Computed values

At the HSE06 level, AsSb2Te4 (R-3m, #166) (remark: doubtful: it includes the strain energy of another functional's geometry) shows a heat of formation of 0.02 eV/atom. At the MS1 level, SnAg2BaTeS2Se (P1, #1) shows a heat of formation of -0.73 eV/atom. According to SevenNet-l3i5 (machine-learned potential), Sc2TeSe (Cm, #8) has a heat of formation of -1.33 eV/atom. According to optB88-vdW, NbTaY2O8 (P2, #3) (remark: doubtful: it includes the strain energy of another functional's geometry) has a heat of formation of -3.52 eV/atom. At the HSE06+D3(BJ) level, Zr3Se2 (I4/mmm, #139) shows a heat of formation of -1.30 eV/atom. At the PET-OMat-S (machine-learned potential) level, Sn4SiGe3 (R3m, #160) shows a heat of formation of 0.11 eV/atom. In experiments on USiO4 (I41/amd), the formation enthalpy is -1970 kJ/mol (powder, 298 K, oxide melt solution calorimetry). At the PBEsol level, coffinite (USiO4) shows a heat of formation of -2.98 eV/atom. At the GAM level, Fe3YPb2O8 (P4/mmm, #123) (remark: doubtful: it includes the strain energy of another functional's geometry) shows a heat of formation of -1.33 eV/atom. According to PET-OMat-S (machine-learned potential), SnZnAg2S4 (P-42m, #111) (P-42m order with 33% unlike pairs) has a heat of formation of -0.23 eV/atom. At the SOGGA level, Pd2Sb (Cmc2_1, #36) shows a heat of formation of -0.50 eV/atom. At the SevenNet-l3i5 (machine-learned potential) level, Zn5FeZr6 (Immm, #71) shows a heat of formation of -0.24 eV/atom. At the mBEEF level, AlNb4GeC2 (P-6m2, #187) shows a heat of formation of -0.57 eV/atom. At the PET-OMAD-S (machine-learned potential) level, Cd4PbS3Se2 (C2/m, #12) shows a heat of formation of -0.51 eV/atom. According to LDA, Rb2KAs (P63/mmc) (remark: doubtful: it includes the strain energy of another functional's geometry) has a heat of formation of -0.34 eV/atom. At the AM05 level, W2ZrNbC4 (P2/m, #10) (remark: doubtful: it includes the strain energy of another functional's geometry) shows a heat of formation of -0.34 eV/atom. Experiment gives AuSn (hexagonal, P63/mmc) a formation enthalpy of -30.5 kJ/mol (298 K). At the HSE06 level, AuSn (R-3m, #166) (remark: doubtful: it relaxed to a cell whose proportions differ from the given one's by over 8%) shows a heat of formation of -0.07 eV/atom. According to PBEsol, PtNiNb5Ti (Pmm2, #25) has a heat of formation of -0.30 eV/atom. At the LDA level, Ca5Ga4Sn (P4/mmm) shows a heat of formation of -0.54 eV/atom. According to PBEsol, Ta5VRhNi (P1) (P1 order with 50% unlike pairs) has a heat of formation of -0.19 eV/atom. According to WC, Cu2AlYO2Se2 (P4mm, #99) (remark: doubtful: it includes the strain energy of another functional's geometry) has a heat of formation of -1.58 eV/atom. According to r²SCAN+rVV10, Zn8Te3Se5 (Cm) has a heat of formation of -0.58 eV/atom. According to PBEsol, Pb2Be2SSe3 (P3m1, #156) has a heat of formation of -0.48 eV/atom. At the HSE06 level, K2TaRuO6 (Fm-3m) (remark: not the ground state; doubtful: it includes the strain energy of another functional's geometry) shows a heat of formation of -1.98 eV/atom. According to MACE-MPA-0 (machine-learned potential), IrIn2 (Fm-3m) has a heat of formation of -0.15 eV/atom.